Simulation summary

MgSiO3 post-perovskite [Cmcm], +2% uniaxial strain along [010] by HSE06+BSE -> real part of the complex refractive index at 589 nm with excitonic effects 1.859 [observed: unstrained MgSiO3 (enstatite (orthorhombic)): refractive index 1.65 (at 589 nm, single value)]
RbNaS [P4/nmm, #129] by HSE06+BSE -> real part of the complex refractive index at 589 nm with excitonic effects 2.230
InAl₂N₃ [P3̄m1, #164], at 1.5 GPa by HSE06+BSE -> real part of the complex refractive index at 589 nm with excitonic effects 2.502
trirutile MgTa₂O₆, +3% biaxial strain in the (001) plane by HSE06+BSE -> real part of the complex refractive index at 589 nm with excitonic effects 2.321 [observed: unstrained MgTa2O6 (P42/mnm): refractive index 2.18 (along c, direct focusing in a polarizing microscope)]
HfSiGe₂O₈ [Cmmm, #65] by HSE06+BSE -> real part of the complex refractive index at 589 nm with excitonic effects 2.002
Ca₂GeO₄ [Pbam, #55] by HSE06+BSE -> real part of the complex refractive index at 589 nm with excitonic effects 1.977
Al6N5P [P31m], -2.4% biaxial strain in the (0001) plane by HSE06+BSE -> real part of the complex refractive index at 589 nm with excitonic effects 2.420
HfSn₂O₆ [P3̄1m, #162] by HSE06+BSE -> real part of the complex refractive index at 589 nm with excitonic effects 2.078
Mg₃ZnO₄ [Pm3̄m, #221] by HSE06+BSE -> real part of the complex refractive index at 589 nm with excitonic effects 1.903
Pb₃Cl₃I₂Br [R3, #146] by HSE06+BSE -> real part of the complex refractive index at 589 nm with excitonic effects 2.556
SrHOI [P6₃mc, #186], -3% biaxial strain in the (0001) plane, other dimensions held by HSE06+BSE -> real part of the complex refractive index at 589 nm with excitonic effects 2.040
Li₂SrGeS₄ [I4̄2m, #121] by HSE06+BSE -> real part of the complex refractive index at 589 nm with excitonic effects 2.362
AgBO2 [C2/m] by G0W0+BSE -> real part of the complex refractive index at 589 nm with excitonic effects 1.881
GaAl₂P₃ [P3m1, #156], at 8 GPa by HSE06+BSE -> real part of the complex refractive index at 589 nm with excitonic effects 3.188
AlSbO₄ [Cmmm, #65] by HSE06+BSE -> real part of the complex refractive index at 589 nm with excitonic effects 1.961
GeC₇ [P4̄3m, #215] by HSE06+BSE -> real part of the complex refractive index at 589 nm with excitonic effects 2.556
BaCdO2 [R-3m] by HSE06+BSE -> real part of the complex refractive index at 589 nm with excitonic effects 2.325
Al3BN4 [P-43m], +1% biaxial strain in the (110) plane by HSE06+BSE -> real part of the complex refractive index at 589 nm with excitonic effects 2.229
TlHI2 [C2/c] by HSE06+BSE -> real part of the complex refractive index at 589 nm with excitonic effects 2.588
RbAlSe₂ [I4/mcm, #140] by G0W0+BSE -> real part of the complex refractive index at 589 nm with excitonic effects 2.264
GaB₃N₄ [P4̄3m, #215] by HSE06+BSE -> real part of the complex refractive index at 589 nm with excitonic effects 2.248
MgS [F-43m] by HSE06+BSE -> real part of the complex refractive index at 589 nm with excitonic effects 2.251 [observed: MgS (Fm-3m): refractive index 2.268 (at 589 nm, 298 K)]
Cs₂Li₂SeTe [P4mm, #99] by HSE06+BSE -> real part of the complex refractive index at 589 nm with excitonic effects 2.426
ScAlN₂ [P3m1, #156], -1.6% biaxial strain in the (0001) plane by HSE06+BSE -> real part of the complex refractive index at 589 nm with excitonic effects 2.501
6H-SiC [P63mc], +2.4% biaxial strain in the (0001) plane by G0W0+BSE -> real part of the complex refractive index at 589 nm with excitonic effects 2.641 [observed: unstrained SiC (6H, P63mc): refractive index 2.77]
CaAl2Se4 [I-42m] by HSE06+BSE -> real part of the complex refractive index at 589 nm with excitonic effects 2.455
cubic BaZrO₃ [Pm3̄m, #221] by HSE06+BSE -> real part of the complex refractive index at 589 nm with excitonic effects 2.259
LuAgS₂ [C2, #5] by HSE06+BSE -> real part of the complex refractive index at 589 nm with excitonic effects 2.933
c-BP, +1.5% shear strain between [001] and [110] by HSE06+BSE -> real part of the complex refractive index at 589 nm with excitonic effects 3.221 [observed: unstrained BP (zincblende, F-43m): refractive index 3.1 (visible range)]
MgInGaO₄ [R3m, #160], -1% biaxial strain in the (0001) plane by HSE06+BSE -> real part of the complex refractive index at 589 nm with excitonic effects 1.966
Mg₂SeTe [I4̄2d, #122], -1.2% biaxial strain in the (001) plane by HSE06+BSE -> real part of the complex refractive index at 589 nm with excitonic effects 2.568
Y₃LuO₆ [P3m1, #156] by HSE06+BSE -> real part of the complex refractive index at 589 nm with excitonic effects 2.136